First-principles data

Compound, Space group, Case, Method, Remark, Result, experimental value
potassium trifluoromagnesate, Pm-3m, temperature: 300, "Boltzmann equation in PET-MAD, on a structure that the potential relaxed and DFT didn't", -, "off-diagonal share of the lattice thermal conductivity at room temperature in an MLIP-based BTE calculation 6.00 %; Γ_4ph/Γ_total of heat-carrying modes (300 K, BTE, ML potential) 23.0 %; thermal-conductivity-weighted median phonon mean free path at room temperature from the BTE with a machine-learning interatomic potential 5.8 nm; BTE-calculated a-axis lattice thermal conductivity κL at room temperature using a machine learning potential (MLP) 7.95 W/m-K; MLIP-BTE κl ∥ b at room temperature 7.95 W/m-K; c-axis κ_lat at room temperature from Boltzmann transport with a machine-learned force field 7.95 W/m-K", thermal conductivity 10 W/(m K) (295 K)
NbV3O8, Immm, -, r2SCAN+U, -, shear modulus μ 95 GPa; elastic modulus (E) 253 GPa, -
KAlV3O8, Cm, temperature: 300, r2SCAN+U, -, four-phonon scattering fraction for heat-carrying modes at room temperature from the Boltzmann transport equation with r2SCAN+U 7.4 %; mean free path at which the normalized cumulative κph reaches 0.5 at room temperature in r²SCAN+U BTE calculations 19.1 nm, -
Y5SnS4, I4/m, -, r2SCAN+rVV10, -, atomic volume 22.8 A^3/atom, -
Mg2HgTe3, I-4m2, -, DFT-HSE06, -, "min[E_CB2(k) − E_CB1(k)] for k near the CBM (HSE06, up to 5 eV) 1.60 eV; averaged effective mass of the heavier carrier type with the HSE06 hybrid functional 0.71 mₑ", -
(021) Na2Pd5P3 surface, C2/c, -, DFT-r2SCAN, -, surface energy γ 0.63 J m⁻², -
KNbO2, P63/mmc, -, DFT-r2SCAN, -, calculated Kane energy parameter of the lowest vertical band-to-band transition 3.01 eV, -
Y2AlTeSeBr3Cl2, Pcc2, -, "r2SCAN with the gap of HSE06, with independent particles", -, film extinction coefficient at 193 nm 1.18; real part of the film's complex refractive index at 193 nm 2.17, -
Ti8Ta5N15, P-1, -, DFT-r2SCAN, -, "spectral width of the hyperbolic region 0.00 eV; CIE 1976 a,b chroma 36; L* 81; red–green coordinate a* 0.00; CIELAB b* 36; smallest principal plasma frequency ħω_p 2.31 eV", -
BiSbAs2, Pmc21, -, r2SCAN+rVV10, -, E_form 0.00 eV atom⁻¹, -
KLiLaTaO5, P4/nmm, -, DFT-r2SCAN, -, position of the strongest infrared absorption line 348 1/cm; maximum IR mode intensity 1855 km/mol per formula unit; total IR intensity per unit volume 48.94 km/mol per Å³; strongest IR peak intensity normalized to the sum of all IR intensities 29 %; highest Γ-point phonon frequency without LO–TO splitting 840 1/cm, -
calcium metavanadate, P-3, -, DFT-r2SCAN, -, density 3.68 g/cm3; decomposition energy (negative if stable) 97 meV per atom; atomization energy per atom 5.88 eV atom⁻¹, -
GaSi4As, Imm2, temperature: 300, DFT-r2SCAN, -, r2SCAN BTE lattice thermal conductivity along c at room temperature 37.91 W/m-K, -
Mg5Sn3(CN2)2N6, R-3m, -, DFT-r2SCAN, -, clamped-ion dielectric permittivity ε(∞) 5.02; lowest optical phonon frequency at Γ 14 1/cm; wavenumber of the highest vibrational mode at the Brillouin zone center with TO–LO splitting 2300 1/cm, -
Pt6AsS11, P2/m, -, DFT-r2SCAN, without scattering by electrons, "lattice thermal conductivity κa at room temperature from r2SCAN BTE calculations 33.40 W/m-K; phonon thermal conductivity along b at room temperature from r²SCAN Boltzmann transport calculations 85.82 W/m-K; r2SCAN BTE lattice thermal conductivity along c at room temperature 8.48 W/m-K; average lattice thermal conductivity κL at room temperature without isotope scattering (Boltzmann transport equation, r2SCAN) 44.71 W/m-K; r2SCAN Boltzmann-transport lattice thermal conductivity κl along the best-conducting direction at room temperature 85.82 W/m-K", -
K6CaCl8, Fm-3m, -, a fit to the RPA's screening (on r2SCAN's bands), -, screening wavenumber 1.25 Å⁻¹, -
BeGaHfN3, Cc, -, DFT-r2SCAN, -, "max. k_t² 17.0 %; d33,max 17.0 pC/N; highest longitudinal piezoelectric stress constant 2.46 C m⁻²; max. clamped-film piezoelectric constant e31,f 1.88 C m⁻²; largest g33 over all crystal orientations 99.7 mV m/N; (e31,f²/ε)_max 23.3 GPa", -
Pa3Tc2RhSn3, P-62m, -, DFT-r2SCAN, -, Fermi speed 2.58 10⁵ m/s, -
Na2WO3(TeO3), P213, -, DFT-HSE06, -, calculated lowest direct bandgap 4.89 eV; density 4.99 g/cm3, -
L12 MnNi3, -, -, DFT-r2SCAN, -, atomic volume 11.2 A^3/atom, volume 11.60 Å³/atom (diffraction)
Dy2RhCu, Fm-3m, -, DFT-r2SCAN, -, "phonon-limited resistivity at room temperature along the most conductive direction (r2SCAN) 15.96 μΩ cm; ρ_max/ρ_min over crystal directions in r2SCAN 1.00; electrical resistivity due to phonon scattering at 77 K, calculated with Ziman's formula and the r2SCAN functional 3.34 μΩ cm; temperature coefficient of the phonon-limited resistivity at room temperature in r2SCAN 0.344 % per K; Drude relaxation time at room temperature (r2SCAN) 9.6 fs; r2SCAN plasma frequency 5.65 eV", -
W5NiIr4, P4/m, -, "Meep, on r2SCAN", -, wire grid polarizer contrast ratio at 365 nm 41.0 dB; wire-grid transmission for the passed polarisation at 365 nm 65 %, -
Sc2GaC, P63/mmc, -, DFT-r2SCAN, -, density 4.13 g/cm3; atomization energy per atom 5.25 eV atom⁻¹; total DOS at the Fermi energy 0.563 per eV per atom, -
moissanite-6H (carborundum), -, -, phonons at Γ and the response to a field (r2SCAN), -, "relative permittivity εr (static, AMSET input) 9.9; effective polar-mode energy Epo 121 meV", -